DFT results

## SnGe2As3 [Cm, monoclinic]
MACE-MPA-0+D3(BJ) (machine-learned potential) results
volume per atom: 25 Å³ per atom

## Si4C3Ge [I-42m, tetragonal], +1.6% uniaxial strain parallel to [001]
DFT-PBEsol results
volume per atom: 13 Å³ per atom

## SrIn2SnO6 [R-3, rhombohedral]
MACE-MPA-0+D3(BJ) (machine-learned potential) results
volume per atom: 16 Å³ per atom

## AlNb2C2 [Immm]
r2SCAN+SOC results
volume per atom: 12 Å³ per atom

## AgZnVO4 [I-4], +0.8% biaxial strain in the (100) plane
DFT-PBEsol results
volume per atom: 15 Å³ per atom

## BiGa3S2Te4 [R3m]
r2SCAN+D3(BJ) results
volume per atom: 26 Å³ per atom

## TeO3 [Pnna, orthorhombic]
DFT-PBEsol results
volume per atom: 13 Å³ per atom
experiment: TeO3 (R-3c): volume = 11.35 Å³/atom (diffraction)

## Zr5Co [P4/mmm]
WC results
volume per atom: 20 Å³ per atom

## NaAg3Li2Sb2 [P3m1]
DFT-PBEsol results
volume per atom: 20 Å³ per atom

## Al2SbAs [P-4m2], 3 + 3 superlattice
PET-OMat-S (machine-learned potential) results
volume per atom: 27 Å³ per atom

## AgHS [Aem2, orthorhombic]
r2SCAN+D3(BJ) results
volume per atom: 18 Å³ per atom

## LiRu2Si [Fm-3m]
mBEEF results
volume per atom: 12 Å³ per atom

## AgHSe [Aem2]
HSE06+D3(BJ) results
remark: doubtful: it relaxed to a cell whose proportions differ from the given one's by over 8%
volume per atom: 20 Å³ per atom

## Zr2RuHg [P4/mmm, tetragonal]
DFT-PBEsol results
volume per atom: 19 Å³ per atom

## CaScLi2Ga2 [P-3m1, trigonal]
DFT-r2SCAN results
volume per atom: 21 Å³ per atom

## O3-NaCoO2, +2% biaxial strain parallel to (0001)
DFT-PBEsol results
volume per atom: 10 Å³ per atom

## hexagonal BN, +1.2% biaxial strain parallel to (0001)
rev-vdW-DF2 results
volume per atom: 9 Å³ per atom
experiment: unstrained BN (P63/mmc): volume = 9.04 Å³/atom (diffraction)

## Ca2NiPt3 [R-3m, rhombohedral]
SCAN+rVV10 results
volume per atom: 17 Å³ per atom

## LuBrI2 [P21/m, monoclinic]
r2SCAN+D3(BJ) results
volume per atom: 37 Å³ per atom

## LiAuMoSe4 [I-4, tetragonal]
OFR2 results
volume per atom: 26 Å³ per atom

## Cu2ZnSnSeTe3 [Cm, monoclinic]
HSEsol results
volume per atom: 27 Å³ per atom

## Cu2CaSiSe4 [I-42m]
DFT-PBEsol results
volume per atom: 23 Å³ per atom

## ScTa3Nb4 [P4/mmm]
HISS results
volume per atom: 19 Å³ per atom

## RbNaCu2Se2 [P-3m1, trigonal]
DFT-r2SCAN results
volume per atom: 23 Å³ per atom

## Al3In3SbAs5 [Cm, monoclinic]
MACE-MPA-0 (machine-learned potential) results
volume per atom: 28 Å³ per atom

## PbSi7 [R3]
DFT (LDA) results
volume per atom: 19 Å³ per atom

## monoclinic AlNbO4 [C2/m]
MACE-MPA-0 (machine-learned potential) results
volume per atom: 12 Å³ per atom

## Na6Al2AsP3 [Cm, monoclinic]
vdW-DF-C09 results
volume per atom: 23 Å³ per atom

## Fe2CrCSn [P4/mmm, tetragonal], +1.5% uniaxial strain parallel to [001]
PET-OMat-S (machine-learned potential) results
volume per atom: 12 Å³ per atom

## CdHfO3 [R-3, rhombohedral], +2.4% biaxial strain parallel to (10-10)
DFT-PBEsol results
volume per atom: 13 Å³ per atom

## PdNb2S4TeSe [Cm, monoclinic]
r2SCAN+D3(BJ) results
volume per atom: 21 Å³ per atom

## SnHfGe2 [P3m1, trigonal]
DFT-PBEsol results
volume per atom: 28 Å³ per atom